Simulation summary

Crystal & Symmetry & Case & Functional & Remark & Cell volume per atom [Å³ per atom] & expt. \\
\hline
BiFePb2O6 & Fm-3m, no. 225 & at 7.5 GPa & PBEsol & not the ground state & 12.8 & - \\
BiSbTe3 & Cm & - & PBE+D3(BJ) & - & 31.7 & - \\
cubic WO3 & - & - & PET-MAD-S 1.6 (machine-learned potential) & - & 13.7 & WO3 (P21/c): volume = 13.22 Å³/atom (diffraction) \\
MnSeO4 & Cmcm, no. 63 & no spin & r²SCAN & - & 11.4 & MnSeO4 (Pnma): volume = 13.39 Å³/atom (diffraction) \\
ThRh2 & P63/mmc & at 6 GPa & optB88-vdW & - & 18.6 & ThRh2 (P63/mmc) at ambient pressure: volume = 18.09 Å³/atom (diffraction) \\
Cd2Sb2Te5 & P-3m1 & - & PBE+D3(BJ) & - & 29.3 & - \\
PtCuAl2 & P3m1 & - & PBEsol & - & 14.5 & - \\
AlB2-type CrB2 & - & at 4 GPa & PBE & - & 7.5 & CrB2 (P6/mmm) at ambient pressure: volume = 7.82 Å³/atom (diffraction) \\